DFT results

Crystal, Space group, Case, Functional, Result, expt.
4H-GaSe, -, +1.5% biaxial strain in the (0001) plane, PBE+D3(BJ), directionally averaged hole effective mass (harmonic mean) 0.151 m_0; energy relative to the unstrained structure 3.380 meV atom⁻¹; half-trace of the in-plane stress tensor (compression negative) 1.567 GPa, "GaSe (P63mc): hole mass 1.17 m_e (film, 3 layers, in the basal plane, room-temperature ARPES)"
In2SeS, Pm, -, HSE06@PBE, computed energy gap 1.2 eV, -